Calculated properties

AgNi₄Zr (space group F4̄3m) was studied in r²SCAN, where its lattice constant a equals 6.777 Å.

Within r²SCAN, As substituting for P (site 2 of 3) in InAl4N2P3 (space group R3m) (8.33% As) is found to have a lattice constant a of 3.657 Å, a lattice constant c of 44.95 Å, a mean distance from the doped site to its 4 nearest neighbours of 2.362 Å and a change in volume per atom of 0.592 %.

Ga₇InP₅As₃ (space group Pm) was studied in r²SCAN, where its lattice constant a equals 6.843 Å, its lattice constant b equals 3.952 Å and its lattice constant c equals 13.11 Å.

Within PBEsol, Sn₃Ge₄Te₇ (space group Cm) is found to have a lattice constant a of 7.413 Å, a lattice constant b of 4.276 Å and a lattice constant c of 25.10 Å.

Within r²SCAN, AuBa₂ (space group I4/mcm) is found to have a lattice constant a of 7.970 Å and a lattice constant c of 7.760 Å.

SnZnKCs (space group Ama2) was studied in r²SCAN, where its lattice constant a equals 6.804 Å, its lattice constant b equals 8.243 Å, its lattice constant c equals 11.48 Å, its density equals 3.673 g/cm³, its mean distance to the nearest neighbour equals 3.186 Å and its shortest distance between two atoms equals 2.584 Å.

Sn2Ge7Si3 (space group Cm) was studied in r²SCAN, where its lattice constant a equals 15.15 Å, its lattice constant b equals 4.059 Å, its lattice constant c equals 9.716 Å and its β of the conventional cell equals 105.9 °.

A W dopant on a Mo site (W_Mo) in AlMoV₂ (space group P4₂/mmc) (dopant: W, 25%) was studied in r²SCAN, where its lattice constant a equals 4.780 Å, its lattice constant c equals 4.979 Å, its mean distance from the doped site to its 14 nearest neighbours equals 2.797 Å and its change in volume per atom equals 0.221 %.

Within r²SCAN, Ni₃Fe₅B₄ (space group Amm2) is found to have a lattice constant a of 7.132 Å, a lattice constant b of 4.249 Å and a lattice constant c of 7.112 Å.

A slab cut parallel to the (0001) plane of Zn₂Co₃Ge₂ (≈13-Å-thick layer, indices in the ordered crystal's lattice basis) was studied in PBEsol, where its lattice constant a equals 3.960 Å, its mean distance to the nearest neighbour equals 2.383 Å and its height between the outermost atoms equals 11.30 Å.

A Zn dopant on a Ga site (Zn_Ga) (site 2 of 3) in GaInN₂ (space group Pm) (on 1 of 6 sublattice sites) was studied in r²SCAN, where its lattice constant a equals 5.801 Å, its lattice constant b equals 3.358 Å, its lattice constant c equals 8.295 Å, its mean distance from the doped site to its 4 nearest neighbours equals 2.038 Å and its change in volume per atom equals 0.287 %.

Pd₁₀CaBa (space group Pmmm) was studied in r²SCAN, where its lattice constant a equals 4.409 Å, its lattice constant b equals 5.414 Å and its lattice constant c equals 9.388 Å.

Within r²SCAN, a Sn dopant on a Sb site (Sn_Sb) in GaAl₃Sb₃As (space group R3m) (dopant: Sn, 8.33%) is found to have a lattice constant a of 8.561 Å, a lattice constant c of 10.47 Å, a mean distance from the doped site to its 4 nearest neighbours of 2.629 Å and a change in volume per atom of 0.081 %.

Within r²SCAN, Ga₅InSc₆ (space group Immm) is found to have a lattice constant a of 4.752 Å, a lattice constant b of 6.833 Å and a lattice constant c of 14.24 Å.

Within r²SCAN, a Sn dopant on a Mg site (Sn_Mg) in CuAu₃Mg (space group C2/c) (on 1 of 6 sublattice sites) is found to have a lattice constant a of 4.794 Å, a lattice constant b of 14.75 Å, a lattice constant c of 4.794 Å, a mean distance from the doped site to its 12 nearest neighbours of 2.918 Å and a change in volume per atom of 1.392 %.

Measurements on Cs2NaAlF6 (Fm-3m) find a = 8.628 Å (cubic elpasolite, high-pressure form). Within HSE06, cubic Cs2NaAlF6 (space group Fm-3m) is found to have a lattice constant a of 8.670 Å, a density of 4.380 g/cm³, a mean distance to the nearest neighbour of 2.152 Å and a shortest distance between two atoms of 1.837 Å.

Within r²SCAN, a Mg dopant on a Ni site (Mg_Ni) in cubic perovskite strontium nickelate (on 1 of 8 sublattice sites) is found to have a lattice constant a of 3.815 Å, a mean distance from the doped site to its 6 nearest neighbours of 2.009 Å and a change in volume per atom of 1.063 %.

A Pb dopant on a Cu site (Pb_Cu) in Cu₂GeSeTe₂ (space group Cm) (on 1 of 12 sublattice sites) was studied in r²SCAN, where its lattice constant a equals 7.115 Å, its lattice constant b equals 12.48 Å, its lattice constant c equals 6.983 Å, its mean distance from the doped site to its 4 nearest neighbours equals 3.055 Å and its change in volume per atom equals 2.950 %.

Hf3TiSe8 (space group R-3m) was studied in r2SCAN+D3(BJ), where its lattice constant a equals 7.404 Å and its lattice constant c equals 18.94 Å.

Within r²SCAN, an Al dopant on a Ga site (Al_Ga) (site 1 of 3) in Ga₂InAs₃ (space group Pmm2) (on 1 of 8 sublattice sites) is found to have a lattice constant a of 4.105 Å, a lattice constant b of 12.34 Å, a lattice constant c of 5.819 Å, a mean distance from the doped site to its 4 nearest neighbours of 2.477 Å and a change in volume per atom of 0.008 %.

YPdSn (space group P31m) was studied in r²SCAN, where its lattice constant a equals 7.513 Å and its lattice constant c equals 3.999 Å.

Within PBEsol, a Sc dopant on a La site (Sc_La) (4-fold site) in NbLa₃O₇ (space group Cmcm) (on 1 of 12 sublattice sites) is found to have a lattice constant a of 11.03 Å, a lattice constant b of 7.562 Å, a lattice constant c of 7.618 Å, a mean distance from the doped site to its 4 nearest neighbours of 2.133 Å and a change in volume per atom of -1.224 %.

Measurements on Ag (P63/mmc) find a = 2.886, c = 10 Å (diffraction). Within PBEsol, 4H-metallic silver (space group P6₃/mmc) (remark: doubtful: the k-mesh, or the interpolation on it, may be too coarse) is found to have a lattice constant a of 2.854 Å and a lattice constant c of 9.446 Å.

A Zn dopant on an Ag site (Zn_Ag) (site 2 of 2) in NbAg₃Se₂Te₂ (space group Cmm2) (on 1 of 12 sublattice sites) was studied in r²SCAN, where its lattice constant a equals 8.694 Å, its lattice constant b equals 9.190 Å, its lattice constant c equals 6.259 Å, its mean distance from the doped site to its 4 nearest neighbours equals 2.551 Å and its change in volume per atom equals -0.403 %.

When SnO (tetragonal, P4/nmm) is measured, the density is 6.446 g/cm³ (273 K). Within r2SCAN+rVV10, tin(II) oxide (space group Pmn2₁) is found to have a lattice constant a of 3.312 Å, a lattice constant b of 5.767 Å, a lattice constant c of 3.956 Å, a density of 5.921 g/cm³, a mean distance to the nearest neighbour of 2.124 Å and a mean distance from Sn to its 3 nearest neighbours of 2.131 Å.

Ga substituting for Hg (site 1 of 2) in Hg3ZrSe2Cl6 (space group P21/c) (8.33% Ga) was studied in r2SCAN+D3(BJ), where its lattice constant a equals 6.568 Å, its lattice constant b equals 7.466 Å, its lattice constant c equals 13.32 Å and its change in volume per atom equals 0.073 %.

Cl substituting for S in beta-HgS (space group F-43m) (1 in 16) was studied in r²SCAN, where its lattice constant a equals 5.966 Å, its mean distance from the doped site to its 4 nearest neighbours equals 2.904 Å and its change in volume per atom equals 1.920 %.

HgLiFrSe₂ (space group I4̄m2) was studied in PBEsol, where its lattice constant a equals 4.379 Å, its lattice constant c equals 14.70 Å, its density equals 6.932 g/cm³, its mean distance to the nearest neighbour equals 2.897 Å and its mean distance from Hg to its 4 nearest neighbours equals 2.683 Å.

Within r²SCAN, an As dopant on a P site (As_P) in WPdP₂ (space group P6₃/mmc) (on 1 of 16 sublattice sites) is found to have a lattice constant a of 3.422 Å, a lattice constant c of 12.01 Å, a mean distance from the doped site to its 6 nearest neighbours of 2.571 Å and a change in volume per atom of 0.701 %.

Within r²SCAN, AlCo₃Mn₅Nb₃ (space group P3m1) is found to have a lattice constant a of 4.722 Å and a lattice constant c of 7.716 Å.

An Ag dopant on a Ni site (Ag_Ni) (site 2 of 2) in Ni₄MgO₈ (space group R3̄m) (on 1 of 8 sublattice sites) was studied in PBEsol, where its lattice constant a equals 5.744 Å, its lattice constant c equals 14.72 Å, its mean distance from the doped site to its 6 nearest neighbours equals 2.133 Å and its change in volume per atom equals 4.513 %.

GaLaOSe₂ (space group Pca2₁) was studied in r²SCAN, where its lattice constant a equals 5.999 Å, its lattice constant b equals 12.30 Å and its lattice constant c equals 5.978 Å.